Computed values

compound	symmetry	system	method	calculated bandgap energy [eV]	measured
1T-HfS2	P-3m1	sheet, 3 layers	HSE06@PBE	2.00	bulk HfS2 (P-3m1): band gap 2.06 eV (20 K, transmittance and thermoreflectance)